Calculated properties

[PET-OMAD-S (machine-learned potential)] Nb₈CN₇ in C2/m (remark: without LO-TO splitting): top optical phonon = 727 cm⁻¹
[PBE+D3(BJ)] ScTaCl8 in P2: bulk modulus = 12 GPa
[GW (G0W0@PBE)] ScTaO₄ in I-4m2, under uniaxial strain of +3% in the [100] direction: calculated smallest direct gap = 4.374 eV
[r²SCAN+rVV10] Ni₃Cu₃Al₂ in R3m, at a pressure of 3 GPa: calculated band gap = 0.00 eV
[SevenNet-l3i5 (machine-learned potential)] CoNi2AgAl4 in Pmmm (remark: doubtful: it relaxed to a cell whose proportions differ from the given one's by over 8%): volume = 13.1 Å³ per atom
[DFT-PBEsol] TiTaRuAl in P4mm: density of states within about 0.2 eV of the Fermi level = 1.139 states/eV per atom, mean Fermi velocity = 2.434 10⁵ m/s
[DFT (LDA)] In₃Al₂P₂As₃ in R3m, lattice fixed to that of In₃Ga₂P₂As₃: calculated smallest direct gap = 0.669 eV
[DFT-PBEsol] Pb₃MgO₄ in P4/mmm (remark: without LO-TO splitting): top optical phonon = 580 cm⁻¹
[DFT-PBEsol] Cu₂CoSnS₄ in Fmm2, biaxially strained by +1% in the (001) plane: largest spin moment on one atom = 1.860 μB, energy relative to the unstrained cell = 0.949 meV/atom, mean in-plane stress, positive in tension = 0.870 GPa
[DFT-PBEsol] ZrPtSi in Pnma, +1.5% biaxial strain in the (001) plane: lattice constant a = 6.682 Å, lattice constant b = 3.945 Å, lattice constant c = 7.460 Å, density = 10.62 g/cm³, mean distance to the nearest neighbour = 2.574 Å, shortest distance from Si to its first shell of neighbours = 2.481 Å [measured: ZrPtSi (Pnma): a = 6.597, b = 3.902, c = 7.54 Å (powder XRD, on the paper's own axes)]
[DFT (r2SCAN)] SrGa₂ in P6/mmm, lattice fixed to that of CaGa₂: density of states at the Fermi level = 0.430 states/eV per atom, mean Fermi velocity = 6.793 10⁵ m/s
[PBE+D3(BJ)] BiVSe₄ in P-6m2, under biaxial strain of +1.5% in the (0001) plane, other dimensions fixed: density of states within about 0.2 eV of the Fermi level = 0.528 states/eV per atom, spin polarisation near the Fermi level = 6.55 %, largest spin moment on one atom = 1.027 μB, energy relative to the unstrained cell = 3.284 meV/atom, mean in-plane stress, positive in tension = 1.472 GPa
[DFT-PBEsol] Bi₂InSb₃S₉, two-dimensional crystal: energy of formation = -0.33 eV per atom
[DFT-PBEsol] Ti₂Nb₂VN₅ in I4mm, biaxially strained by -1% in the (100) plane: density of states within about 0.2 eV of the Fermi level = 0.506 states/eV per atom, mean in-plane stress, positive in tension = -5.457 GPa
[DFT-PBE] CdHg₅S₆ in C2: hole mass (harmonic mean over directions) = 1.630 m_e
[GW (G0W0@PBE)] cubic BaZrO₃ in Pm-3m, at a pressure of 3 GPa: calculated band gap = 4.57 eV [measured: BaZrO3 (perovskite, Pm-3m) at ambient pressure: band gap 5.0 eV (powder, optical spectroscopy)]
[DFT (LDA)] trigonal Mg₃Sb₂, under uniaxial strain of -0.8% in the [0001] direction: energy relative to the unstrained cell = 0.404 meV/atom, uniaxial stress, positive in tension = -0.625 GPa
[PET-OMAD-S (machine-learned potential)] In₂AlGaO₆ in Cm, biaxially strained by -1.6% in the (001) plane: energy relative to the unstrained cell = 2.866 meV/atom, mean in-plane stress, positive in tension = -2.566 GPa
[DFT-PBEsol] WMoO₆ in P2₁, under biaxial strain of +2.4% in the (001) plane, other dimensions fixed: energy relative to the unstrained cell = 8.566 meV/atom, mean in-plane stress, positive in tension = 4.348 GPa
[DFT (r2SCAN)] V₂SbTe₂ in P6₃/mmc: net moment = 0.64 μB per atom
[r²SCAN+D3(BJ)] Hf₂ZrS₂Se₄ in Cm, at a pressure of 4 GPa: lattice constant a = 13.16 Å, lattice constant b = 3.656 Å, lattice constant c = 8.550 Å, density = 6.881 g/cm³, mean distance to the nearest neighbour = 2.570 Å, shortest distance from Zr to its first shell of neighbours = 2.533 Å
[RPBE] InAuO in P4/mmm: energy of formation = 0.04 eV per atom
[DFT-PBE] ScNiSb in F-43m, lattice fixed to that of ScPtSb (remark: without LO-TO splitting): top optical phonon = 180 cm⁻¹
[DFT-PBEsol] MnCo₃PbGa₃ in R3: lattice constant a = 6.759 Å, lattice constant c = 8.408 Å, density = 9.706 g/cm³, mean distance to the nearest neighbour = 2.435 Å, shortest distance from Pb to its first shell of neighbours = 2.591 Å, longest distance from Pb to its first shell of neighbours = 3.107 Å